DFT results

Calculations on Sr3Ir7Ga2 (R-3m) with r²SCAN yield an interband ε2 at 0.5 eV of 80, an interband ε2 at 0.75 eV of 69, an interband ε2 at 1 eV of 57, an interband ε2 at 1.25 eV of 47, an interband ε2 at 1.5 eV of 40 and an interband ε2 at 2 eV of 23.
With r²SCAN shifted to the HSE06 gap, we obtain for Ruddlesden-Popper Ca3Ti2O7 an a-axis refractive index at 589 nm of 2.20, a b-axis refractive index at 589 nm of 2.17 and a nc(589 nm) of 2.16. Measurements on it find a refractive index of 2.22 (at 589 nm, in the basal plane) and a refractive index of 2.16 (at 589 nm, along c).
With r²SCAN, we obtain for Co3 Ti2 Zn1 (P4/mmm, #123) a G of 87.5 GPa, a tensile modulus of 222 GPa, a Poisson's ratio σ of 0.27, a volumetric mass density of 7.36 g/cc, a K of 158 GPa and a universal anisotropic index of 0.25.
With r²SCAN+rVV10 shifted to the HSE06 gap, we obtain for Cl4 Cs1 O1 V1 (C2, #5) a b-axis refractive index at 589 nm of 1.86, a refractive index at 589 nm at 41° to the c axis of 2.07 and a n(589 nm) at 21° from the a axis of 2.17.
Calculations on Ba1 Cu1 Se2 Sm1 Te1 (Cmcm, #63) with r²SCAN+rVV10 yield an a-axis electron effective mass of 0.32 m0, an effective electron mass in the c direction of 0.88 m0 and a b-axis electron effective mass of 1.3 m0.
With r²SCAN, we obtain for B5 Be6 Ca3 F1 O16 (P63/m, #176) an atomic volume of 8.7 Å³ per atom. Experiment gives it a volume of 8.70 Å³/atom (153 K, diffraction).
Calculations on Fe1 Ru5 (Amm2, #38) with r²SCAN yield an elastic tensor component C44 of 168 GPa, an elastic tensor component C55 of 137 GPa and an elastic tensor component C66 of 161 GPa.
Calculations on Ca2 La1 O6 Ru1 (P-1, #2) with r²SCAN yield a net magnetic moment μ of 0.00 Bohr magnetons per atom.